First-principles data

At the rVV10 level, an isolated sheet of Ge₂InS₅Sb in P3m1 (number of layers: 2) (remark: doubtful) shows an ionization energy of 5.3 eV. According to GGA-PBEsol, the (0001) rhombohedral Bi surface in R-3m (t_film = 3.8 Å) has an ionization energy of 4.7 eV. At the GGA-PBEsol level, the (11-20) hexagonal diamond Si surface in P6₃/mmc (slab thickness 15.3 Å, H-passivated) shows an ionization energy of 4.5 eV. At the GGA-PBEsol level, the (001) tetragonal P₂Zn surface (t_film = 9.2 Å) shows an ionization energy of 5.1 eV. At the r2SCAN+D4 level, an isolated sheet of ordered Sb₂Se₀.₅Te₂.₅ shows an ionization energy of 5.0 eV. In experiments on the (110) surface of SeZn (F-43m), the ionisation energy is 6.82 eV ((110) face). According to PBE0@PBE, the (110) zincblende SeZn surface in F-43m (t_film = 8.0 Å) has an ionization energy of 6.8 eV. At the GGA-PBEsol level, the (11-20) Ge₂PbSi surface in P3m1 (t_film = 8.3 Å) shows an ionization energy of 4.5 eV. At the GGA-PBE level, a sheet of PbS shows an ionization energy of 4.2 eV. According to r2SCAN+rVV10, the (100) polar orthorhombic O₂Zr surface (t_film = 8.0 Å) (remark: doubtful: the cells may differ in a second way, such as a distortion that only some of them made, so their differences needn't come from the stated change) has an ionization energy of 7.6 eV. According to r²SCAN, the (110) surface of Ba2AgSb in Fm-3m (14.8 Å film) has an ionization energy of 3.0 eV. In the lab, CdSe (wurtzite, P63mc) shows an ionisation energy of 6.62 eV ((110) face, photothreshold). According to LDA, the (110) surface of zinc-blende CdSe in F-43m (11.0 Å film) has an ionization energy of 5.9 eV. At the HSE06@PBE level, a (110) film of GaSb (about 9 Å thick, with As for the outermost Sb) shows an ionization energy of 5.0 eV. At the LDA level, the (010) surface of CsRbSiBrI5 in Imm2 (4.0 Å film) shows an ionization energy of 5.7 eV. At the HSE level, a sheet of InTe shows an ionization energy of 5.8 eV. According to HSE06@PBE, the (010) P₄Sr₃ surface in Fdd2 (t_film = 4.3 Å) has an ionization energy of 3.6 eV. At the r2SCAN+rVV10 level, Ga substituting for Bi (site 2 of 2) in a sheet of ScBi2SbTe6 (1 in 4) (remark: doubtful) shows an ionization energy of 5.3 eV.